First-principles data

When Sr3As2 (space group P-3m1) is calculated with optB86b-vdW (remark: doubtful: it includes the strain energy of another functional's geometry), the ΔE_f is -1.2 eV/atom. In the lab, Sr3As2 (phase not stated) shows a formation enthalpy of -147.3 kcal/mol (298 K). We ran PET-OMat-S (machine-learned potential) on Bi2Ca6O (space group Fm-3m) and found that its K_0 is 31 GPa. When Pt6CrV (space group P-6m2) is calculated with MACE-MPA-0 (machine-learned potential), the K_0 is 233 GPa. When MgGeO3 (space group P4mm) is calculated with GW (G0W0@PBE), the calculated minimum direct energy gap is 4.781 eV. In experiments on MgGeO3 (Pbca), the optical gap is 5.68 eV (polycrystal, 295 K, diffuse reflectance).